Computed values

Sr4GeS5 [I4], at 1 GPa by hybrid DFT (HSE06) => computed smallest direct gap 3.475 eV
Sr2MgS3 [P-3m1] by hybrid DFT (HSE06) => computed smallest direct gap 4.074 eV
NaFeSe2 [I-4m2] by DFT (LDA) (remark: not the ground state) => computed bandgap energy 0.00 eV
Ca2RhCuGa [Imm2], at 2 GPa by hybrid DFT (HSE06) => computed bandgap energy 0.00 eV
α-tetraphosphorus pentasulfide by DD-RSH-CAM => computed bandgap energy 3.83 eV
RbScGeBr2Cl4 [C2] by DFT (PBEsol) (remark: doubtful) => hole conductivity effective mass (directional harmonic mean) 4.586 m_0
ordered Cd0.75Zn0.25S0.75Te0.25 [P3m1], -1.5% biaxial strain in the (0001) plane by Stillinger-Weber (force field) => cell volume per atom 24.9 Å^3/atom
rutile tin dioxide [P42/mnm], +1.5% biaxial strain in the (100) plane by DFT (PBEsol) => cell volume per atom 12.3 Å^3/atom; vs experiment: unstrained SnO2 (P42/mnm): volume = 11.91 Å³/atom (diffraction)
SrNbSbO6 [Cm] by MACE-MPA-0+D3(BJ) (machine-learned potential) (remark: without LO-TO splitting) => maximum zone-center phonon frequency (no LO-TO splitting) 819 1/cm
Pd2NiSn [Fm-3m], on the lattice of Pd2AgSn by DFT (r2SCAN) => density of states N(E) averaged over approximately E_F ± 0.2 eV 0.775 states/eV per atom, average band velocity magnitude at E_F 4.468 10⁵ m/s, spin polarization near the Fermi level -41.58 %, highest spin magnetic moment among all atomic sites 0.537 Bohr magnetons
InGaAl2N4 [R3m] by HSE12s => computed smallest direct gap 2.337 eV
ε-FeSi-type nickel monosilicide, +2.4% uniaxial strain along [001], other dimensions held by hybrid DFT (HSE06) => computed bandgap energy 0.00 eV; vs experiment: unstrained NiSi (Pnma): band gap = 0 eV (metallic, no gap)
Al2Ir [C2/m] by DFT (r2SCAN) => D_calc 9.404 g/cm3, average nearest-neighbour interatomic distance 2.571 Å, a-axis lattice constant 8.786 Å, lattice parameter b 2.858 Å, c-axis length 7.500 Å, angle between the a and c axes of the conventional cell 112.6 °
CaPtPb2O6 [Cmmm], at 5 GPa by DFT (PBEsol) => cell volume per atom 13.6 Å^3/atom
Li5Cd4 [P-3m1] by DFT (PBEsol) => bulk modulus B 36 GPa
Mo4N3 [I4/mmm] by HISS => computed bandgap energy 0.00 eV